{"compound": "CSi3", "space_group": "P-1", "system": "B_C, substituted fraction x = 1/8", "method": "DFT (r2SCAN)", "density of states within about 0.4 eV of the Fermi level [states/eV per atom]": 0.075}
{"compound": "MoNbSe4", "space_group": "Pmma", "method": "DFT-LDA", "remark": "doubtful", "density of states within about 0.4 eV of the Fermi level [states/eV per atom]": 0.494}
{"compound": "Hf6CN5", "space_group": "P2/m", "method": "vdW-DF2", "density of states within about 0.4 eV of the Fermi level [states/eV per atom]": 0.275}
{"compound": "MnGa4", "space_group": "Im-3m", "system": "neutral Ga-on-Mn antisite, 30-atom cell", "method": "DFT (PBE)", "density of states within about 0.4 eV of the Fermi level [states/eV per atom]": 0.400, "spin polarisation near the Fermi level [%]": 7.68, "net spin moment of the cell [μB]": 2.017, "largest spin moment on one atom [μB]": 1.079}
{"compound": "cubic Cu5Lu", "system": "Zn_Cu (6-fold site), substituted fraction x = 1/20", "method": "DFT (PBEsol)", "density of states within about 0.4 eV of the Fermi level [states/eV per atom]": 0.466}
{"compound": "AgAlLi2", "space_group": "F-43m", "system": "neutral Al_Li (next to 4 Al and 4 Li), simulation box of 32 atoms", "method": "DFT-LDA", "density of states within about 0.4 eV of the Fermi level [states/eV per atom]": 0.307}
{"compound": "Heusler TiFe2Sn", "space_group": "Fm-3m", "system": "Ga substituting for Sn, 1 in 8", "method": "DFT (PBEsol)", "density of states within about 0.4 eV of the Fermi level [states/eV per atom]": 0.416}
{"compound": "NbPb2", "space_group": "P6222", "system": "Mo_Nb, 11.1% Mo doping", "method": "optB88-vdW", "density of states within about 0.4 eV of the Fermi level [states/eV per atom]": 0.588}
{"compound": "N2NbTa", "space_group": "Pmm2", "system": "-1% biaxial strain in the (010) plane ({11-20} of the parent hexagonal lattice)", "method": "PW91", "density of states within about 0.4 eV of the Fermi level [states/eV per atom]": 0.094}
{"compound": "BiIn2", "space_group": "P-6m2", "method": "DFT (PBEsol)", "density of states within about 0.4 eV of the Fermi level [states/eV per atom]": 0.481}
{"compound": "GaGeIn8La6", "space_group": "I4/m", "method": "DFT (PBEsol)", "density of states within about 0.4 eV of the Fermi level [states/eV per atom]": 0.627, "energy of mixing from La3In4Ge and La3In4Ga in the I4/mcm structure [meV/atom]": -8.534}
{"compound": "C4TaZr3", "space_group": "Pm-3m", "system": "Hf_Zr, substituted fraction x = 1/12", "method": "DFT-LDA", "density of states within about 0.4 eV of the Fermi level [states/eV per atom]": 0.240}
{"compound": "MoNbSe8W2", "space_group": "Imm2", "method": "PBE+D3(BJ)", "remark": "doubtful", "density of states within about 0.4 eV of the Fermi level [states/eV per atom]": 0.283}
{"compound": "Ba2SrNb3O9", "space_group": "P-3m1", "method": "DFT (r2SCAN)", "density of states within about 0.4 eV of the Fermi level [states/eV per atom]": 0.241}
{"compound": "Co2GeMn", "space_group": "Fm-3m", "method": "optB86b-vdW", "density of states within about 0.4 eV of the Fermi level [states/eV per atom]": 0.411, "spin polarisation near the Fermi level [%]": 54.62, "largest spin moment on one atom [μB]": 2.973, "experimental value": "ordered moment 3.25 μB (for Mn, XMCD)"}
{"compound": "Pt3Se2Te4", "space_group": "Cm", "system": "Bi_Te (site 1 of 4), 12.5% Bi doping", "method": "DFT (PBEsol)", "density of states within about 0.4 eV of the Fermi level [states/eV per atom]": 0.332}
{"compound": "Ta4Co2N", "space_group": "Fd-3m", "system": "neutral C interstitial, 28-atom cell", "method": "DFT (r2SCAN)", "density of states within about 0.4 eV of the Fermi level [states/eV per atom]": 0.693, "spin polarisation near the Fermi level [%]": -17.54, "net spin moment of the cell [μB]": 8.475, "largest spin moment on one atom [μB]": 1.288}
{"compound": "zeta′-Au5Sn", "method": "DFT (r2SCAN)", "density of states within about 0.4 eV of the Fermi level [states/eV per atom]": 0.274}
{"compound": "hexagonal NTa2", "space_group": "P-31m", "system": "neutral Ta_i, simulation box of 27 atoms", "method": "DFT (PBE)", "density of states within about 0.4 eV of the Fermi level [states/eV per atom]": 0.444}
{"compound": "Al3Pt2", "space_group": "P-3m1", "system": "neutral O_i, simulation box of 30 atoms", "method": "DFT (PBE)", "density of states within about 0.4 eV of the Fermi level [states/eV per atom]": 0.207}
{"compound": "AlB2-type B2Y", "space_group": "P6/mmm", "system": "with -1% equibiaxial strain applied parallel to (0001)", "method": "DFT (PBE)", "density of states within about 0.4 eV of the Fermi level [states/eV per atom]": 0.343}
{"compound": "PtMoSe3Te", "space_group": "P3m1", "system": "neutral Te-on-Pt antisite, 24-atom cell", "method": "SCAN", "density of states within about 0.4 eV of the Fermi level [states/eV per atom]": 0.383}
{"compound": "CTaW", "space_group": "P3m1", "system": "neutral Ta_W, simulation box of 27 atoms", "method": "DFT (PBE)", "density of states within about 0.4 eV of the Fermi level [states/eV per atom]": 0.344}
{"compound": "NbSSe", "system": "sheet", "method": "DFT (PBE)", "remark": "doubtful", "density of states within about 0.4 eV of the Fermi level [states/eV per atom]": 0.648}
{"compound": "As2BaPt2Sr", "space_group": "P-3m1", "method": "DFT (PBEsol)", "remark": "doubtful", "density of states within about 0.4 eV of the Fermi level [states/eV per atom]": 0.519}
{"compound": "Ge3Ti5", "space_group": "P63/mcm", "system": "Ta_Ti (8-fold site), substituted fraction x = 1/20", "method": "WC", "density of states within about 0.4 eV of the Fermi level [states/eV per atom]": 0.712}
{"compound": "HfSe10Zr4", "space_group": "R-3m", "method": "DFT (PBEsol)", "remark": "doubtful", "density of states within about 0.4 eV of the Fermi level [states/eV per atom]": 0.341}
{"compound": "MnOF", "space_group": "Pnma", "method": "r2SCAN+rVV10", "density of states within about 0.4 eV of the Fermi level [states/eV per atom]": 0.147, "spin polarisation near the Fermi level [%]": 100, "largest spin moment on one atom [μB]": 3.798}
{"compound": "anti-NiAs-type NNb", "system": "Cl_N, substituted fraction x = 1/18", "method": "LAK", "density of states within about 0.4 eV of the Fermi level [states/eV per atom]": 0.162}
{"compound": "khatyrkite (Al2Cu)", "system": "neutral Va_Cu, simulation box of 24 atoms", "method": "DFT-LDA", "density of states within about 0.4 eV of the Fermi level [states/eV per atom]": 0.372}
{"compound": "delta-NW", "system": "neutral Va_W, simulation box of 36 atoms", "method": "DFT (PBEsol)", "density of states within about 0.4 eV of the Fermi level [states/eV per atom]": 0.421}
{"compound": "N3NbTaV", "space_group": "P3", "system": "neutral antisite vanadium on the Ta sublattice, simulation box of 36 atoms", "method": "DFT (PBEsol)", "density of states within about 0.4 eV of the Fermi level [states/eV per atom]": 0.227}